First-principles data

| Crystal | Symmetry | System | Functional | Result | measured |
|---|---|---|---|---|---|
| K2BaPtO4 | I-4m2 | -2% biaxial strain in the (001) plane | DFT (PBEsol) | density of states within about 0.2 eV of the Fermi energy 1.351 states/eV per atom; E_strain 8.589 meV per atom; average in-plane stress (tensile positive) -4.245 GPa | - |
| Ti₄IrNi₃ | R-3m | -1.6% (0001) biaxial strain | DFT-LDA | density of states within about 0.2 eV of the Fermi energy 1.232 states/eV per atom | - |
| Mo₄AlGeC₂ | P-6m2 | -1.2% (10-10) biaxial strain | DFT (PBEsol) | density of states within about 0.2 eV of the Fermi energy 0.546 states/eV per atom; E_strain 4.692 meV per atom; average in-plane stress (tensile positive) -4.915 GPa | - |
| PbO₂ | C2/m | - | DFT (PBEsol) | density of states within about 0.2 eV of the Fermi energy 0.138 states/eV per atom | - |
| SrRu₂Pb₂ | I4/mmm | - | MS2 | density of states within about 0.2 eV of the Fermi energy 0.575 states/eV per atom | - |
| RuPt | Pm-3m | - | HSE06 hybrid DFT | density of states within about 0.2 eV of the Fermi energy 0.785 states/eV per atom; average Fermi velocity 6.835 10⁵ m/s | - |
| CuSnS3 | R-3 | - | r2SCAN+rVV10 | density of states within about 0.2 eV of the Fermi energy 0.645 states/eV per atom | - |
| ScTaPt₄Ga₂ | P-6m2 | pressurized to 3 GPa | optB88-vdW | density of states within about 0.2 eV of the Fermi energy 0.455 states/eV per atom | - |
| Ta₂MnRu₃ | P4/mmm | - | WC | density of states within about 0.2 eV of the Fermi energy 0.543 states/eV per atom; spin polarization near the Fermi level 15.83 %; maximum local spin moment 3.477 μB | - |
| TiCr₂ | Fd-3m | pressurized to 8 GPa | WC | density of states within about 0.2 eV of the Fermi energy 0.532 states/eV per atom | - |
| MgTaPd₆ | P4/mmm | - | HSE06 hybrid DFT | density of states within about 0.2 eV of the Fermi energy 0.200 states/eV per atom; Hill-averaged shear modulus G_H 83.03 GPa; aggregate Young's modulus Y (VRH) 213.8 GPa; elastic stiffness constant C11 259.1 GPa; elastic stiffness constant C12 128.3 GPa; elastic stiffness constant C13 125.4 GPa | - |
| Au₂In₅ | C2/m | - | r2SCAN meta-GGA | density of states within about 0.2 eV of the Fermi energy 0.376 states/eV per atom | - |
| NbTa₂VC₃ | R3m | - | OFR2 | density of states within about 0.2 eV of the Fermi energy 0.455 states/eV per atom | - |
| W4Cr3 | R-3m | - | r2SCAN meta-GGA | density of states within about 0.2 eV of the Fermi energy 0.562 states/eV per atom | - |
| CoCu3Al6 | P3m1 | - | WC | density of states within about 0.2 eV of the Fermi energy 0.189 states/eV per atom | - |
| Zr2VS4Te2 | Cm | +1.5% shear strain between [010] and [001] | rev-vdW-DF2 | density of states within about 0.2 eV of the Fermi energy 0.494 states/eV per atom; spin polarization near the Fermi level 73.00 %; maximum local spin moment 1.155 μB; E_strain 0.493 meV per atom; tangential stress 0.432 GPa | - |
| Fe4AlSi3 | P4/mmm | - | HSE06 hybrid DFT | density of states within about 0.2 eV of the Fermi energy 0.136 states/eV per atom | - |
| TiCu₂Al | P6₃/mmc | +1.5% (0001) biaxial strain | r2SCAN meta-GGA | density of states within about 0.2 eV of the Fermi energy 0.396 states/eV per atom; E_strain 5.579 meV per atom; average in-plane stress (tensile positive) 4.598 GPa | - |
| PbZn₄S₅ | I4/mmm | - | DFT-LDA | density of states within about 0.2 eV of the Fermi energy 0.131 states/eV per atom | - |
| MnRhCoAl | F-43m | - | LDA+SOC | density of states within about 0.2 eV of the Fermi energy 0.530 states/eV per atom; maximum local spin moment 2.932 μB; maximum absolute m_orb over all atomic sites 0.027 μB | - |
| Cu2Sb-type MnAlGe | P4/nmm | +1% uniaxial strain along [100], other dimensions held | DFT-LDA | density of states within about 0.2 eV of the Fermi energy 0.618 states/eV per atom; spin polarization near the Fermi level -18.81 %; maximum local spin moment 2.144 μB | unstrained MnAlGe (P4/nmm): ordered moment 1.4 μB (powder, for Mn, neutron diffraction) |
| SrMg₂Hg₆ | Immm | +3.6% (001) biaxial strain | r2SCAN meta-GGA | density of states within about 0.2 eV of the Fermi energy 0.336 states/eV per atom; average in-plane stress (tensile positive) 1.511 GPa | - |
| TiWMn | I4mm | +1% (110) biaxial strain | SCAN | density of states within about 0.2 eV of the Fermi energy 0.412 states/eV per atom; average Fermi velocity 5.446 10⁵ m/s | - |
| Nb₂Pd₃Ag | P4mm | - | HSE03 | density of states within about 0.2 eV of the Fermi energy 0.456 states/eV per atom | - |
| WMoO₆ | P4/mmm | - | DFT-LDA | density of states within about 0.2 eV of the Fermi energy 0.200 states/eV per atom | - |
| Pt₃TeSe₃S₂ | Cm | -3% (010) biaxial strain | DFT-LDA | density of states within about 0.2 eV of the Fermi energy 0.226 states/eV per atom | - |
| LaLu5IrSe2 | Amm2 | - | r2SCAN meta-GGA | density of states within about 0.2 eV of the Fermi energy 0.704 states/eV per atom | - |
| TaAu5 | P4/mmm | -0.75% uniaxial strain along [100] | LAK | density of states within about 0.2 eV of the Fermi energy 0.412 states/eV per atom | - |
| MnIr₂Al₃ | P4/mmm | -3.6% (110) biaxial strain | rMS-RPBEl | density of states within about 0.2 eV of the Fermi energy 0.299 states/eV per atom; spin polarization near the Fermi level -65.47 %; maximum local spin moment 1.563 μB | - |
| Nb₆WPd | I4/mmm | - | mBEEF | density of states within about 0.2 eV of the Fermi energy 0.740 states/eV per atom | - |
| CoPt2Zn | P4mm | on the lattice of CoNi2Zn | BLYP | density of states within about 0.2 eV of the Fermi energy 0.712 states/eV per atom; average Fermi velocity 4.252 10⁵ m/s; spin polarization near the Fermi level -42.45 %; maximum local spin moment 1.126 μB | - |
| CaMgGa₂Al | I-4m2 | - | rSCAN | density of states within about 0.2 eV of the Fermi energy 0.220 states/eV per atom | - |